Calculated properties

We ran DFT (PBEsol) on orthorhombic SiGe [Pmma, No. 51] and found that its formation energy is 0.01 eV per atom.
We ran PET-MAD-S 1.6 (machine-learned potential) on trigonal Y2InN3 [P-3m1, No. 164] (on the lattice of Sc2InN3) and found that its shear modulus (Hill average) is 158.5 GPa, its Young's modulus (Hill average) is 408.1 GPa, its elastic constant C11 is 544.5 GPa, its elastic constant C12 is 209.1 GPa, its elastic constant C13 is 224.3 GPa and its elastic constant C33 is 473.5 GPa.
When rhombohedral InGaPSb [R3m, No. 160] (+1.5% uniaxial strain along [11-20]) is calculated with DFT (PBEsol), the density of states within about 0.2 eV of the Fermi level is 0.146 states/eV per atom, the energy relative to the unstrained cell is 0.858 meV/atom and the uniaxial stress, positive in tension is 0.759 GPa.
We ran DFT (PBE) on tetragonal ScGa2AlN4 [P-42m, No. 111] and found that its mean electron effective mass is 0.26 electron masses.
When Ga8PAs6Sb [Pmm2] is calculated with DFT (PBEsol), the density is 5.230 g/cm³, the mean distance to the nearest neighbour is 2.437 Å, the lattice constant a is 8.058 Å, the lattice constant b is 8.061 Å, the lattice constant c is 5.670 Å and the mean distance from the Ga site to its 4 nearest neighbours is 2.465 Å.
We ran rSCAN on orthorhombic CaSn [Cmcm, No. 63] and found that its density of states within about 0.2 eV of the Fermi level is 0.434 states/eV per atom.
When orthorhombic TiMoSi2 [Pmm2, No. 25] is calculated with DFT (PBEsol), the theoretical band gap is 0.00 eV.
We ran PBE+D4 on tetragonal KLiSe [P4/nmm, No. 129] and found that its lowest optical phonon at the zone centre (negative if imaginary) is 91.62 cm⁻¹, its mean electronic relative permittivity is 4.051, its long-wavelength refractive index (mean over directions) is 2.013 and its birefringence (extraordinary less ordinary index) is -0.050.
We ran DFT (PBEsol) on rhombohedral ScBiMn2O6 [R3, No. 146] (+3.6% uniaxial strain along [0001], other dimensions held) and found that its largest spin moment on one atom is 4.064 μB, its energy relative to the unstrained cell is 7.016 meV/atom and its uniaxial stress, positive in tension is 5.862 GPa.
We ran DFT-LDA on monoclinic Tl3AsSe2S [Cm, No. 8] (-0.8% uniaxial strain along [001]) and found that its volume is 26.0 Å³ per atom.
We ran r2SCAN meta-GGA on trigonal AlB3N2As2 [P3m1, No. 156] and found that its theoretical band gap is 0.00 eV.
We ran PET-OMat-S (machine-learned potential) on ZnHgSeTe [Pmm2] and found that its volume is 30.0 Å³ per atom.
When orthorhombic Cs2S3 [Cmc2_1, No. 36] (+2% biaxial strain in the (010) plane, other dimensions held) is calculated with HSE06 hybrid DFT, the theoretical smallest direct gap is 2.457 eV.
When trigonal TiPtSSe3 [P3m1, No. 156] is calculated with PBE+D3(BJ), the density of states within about 0.2 eV of the Fermi level is 0.311 states/eV per atom.
We ran r²SCAN+D3(BJ)-ATM on trigonal WReS3Se [P3m1, No. 156] and found that its net magnetic moment is 0.10 μB per atom.
When tetragonal Pb3SnRu2O9 [P4/mmm, No. 123] (+1.5% biaxial strain in the (001) plane) is calculated with DFT (PBEsol), the net magnetic moment is 0.25 μB per atom.
When cubic InBi [Fm-3m, No. 225] is calculated with r2SCAN meta-GGA, the density of states within about 0.2 eV of the Fermi level is 0.624 states/eV per atom and the mean Fermi velocity is 10.66 10⁵ m/s.
We ran CHGNet 0.3.0 (machine-learned potential) on rhombohedral SnGeSTe [R3m, No. 160] (-3.6% biaxial strain in the (0001) plane, other dimensions held) and found that its lowest optical phonon at the zone centre (negative if imaginary) is -78.12 cm⁻¹.
We ran DFT (PBE) on monoclinic In2GaSb3 [Cm, No. 8] and found that its volume is 34.3 Å³ per atom.
When orthorhombic MgAl3 [Cmmm, No. 65] (-1.5% biaxial strain in the (001) plane) is calculated with MACE-MPA-0 (machine-learned potential), the volume is 17.6 Å³ per atom.
We ran DFT (PBEsol) on tetragonal MnAu2 [I4/mmm, No. 139] and found that its density of states within about 0.2 eV of the Fermi level is 0.312 states/eV per atom, its mean Fermi velocity is 8.005 10⁵ m/s, its spin polarisation near the Fermi level is -1.38 %, its largest spin moment on one atom is 3.787 μB, its Drude plasma energy (mean over directions) is 6.442 eV and its Drude plasma energy (in the basal plane) is 6.561 eV. In experiments on MnAu2 (I4/mmm), the ordered moment is 3.04 μB (tetragonal, for Mn, 290 K).
When orthorhombic TiTaCo3Al3 [Pmm2, No. 25] (at 4.5 GPa) is calculated with EAM (force field) (remark: doubtful: it relaxed to a cell whose proportions differ from the given one's by over 8%), the volume is 14.1 Å³ per atom.
When orthorhombic KLiTa2O6 [Pmm2, No. 25] (+1.6% uniaxial strain along [010], other dimensions held) is calculated with DFT (PBE), the mean distance to the nearest neighbour is 2.042 Å, the shortest distance from Ta to its first shell of neighbours is 1.882 Å and the longest distance from Ta to its first shell of neighbours is 2.160 Å.
When VHfCN [R3m] is calculated with PET-OMAD-S (machine-learned potential) (remark: without LO-TO splitting), the highest zone-center phonon frequency is 684 cm⁻¹.
When perovskite KTaO3 (+1.5% uniaxial strain along [110]) is calculated with GW (G0W0@PBE), the theoretical smallest direct gap is 4.008 eV. Measurements on unstrained KTaO3 (Pm-3m) find a smallest direct gap of 4.35 eV (single crystal, spectroscopic ellipsometry).
When orthorhombic Gd2Ru2RhAl9 [Cmcm, No. 63] is calculated with PBE+U, the net magnetic moment is 0.00 μB per atom.
We ran DFT-LDA on CdZn5S3Se3 [Cm] (+3% biaxial strain in the (100) plane) and found that its mean electron effective mass is 0.11 electron masses.
When AuIn4 [Ccce] (+2% biaxial strain in the (010) plane) is calculated with DFT (PBEsol), the volume is 24.3 Å³ per atom.
When monoclinic Sr3Zr3Co2Ni2 [Cm, No. 8] (+1% biaxial strain in the (100) plane) is calculated with PET-OMat-S (machine-learned potential), the energy relative to the unstrained cell is 1.061 meV/atom and the mean in-plane stress, positive in tension is 0.682 GPa.
We ran HSEsol on hexagonal MnTe [P6_3/mmc, No. 194] (+2% uniaxial strain along [11-20], other dimensions held) (remark: not the ground state) and found that its theoretical band gap is 0.00 eV. Experiment gives MnTe (P63/mmc) a band gap of 1.3 eV (roughly, an indirect gap, at liquid-helium temperature, on a bulk sample).
When tetragonal Al2PSb [P-4m2, No. 115] (Pm order with 67% unlike pairs) is calculated with DFT (PBEsol), the density is 3.494 g/cm³ and the mean distance to the nearest neighbour is 2.473 Å.
When CdHgTe2 [P3m1] (+1.2% uniaxial strain along [1-100]) is calculated with DFT (PBE), the mean transverse strain is -0.401 %.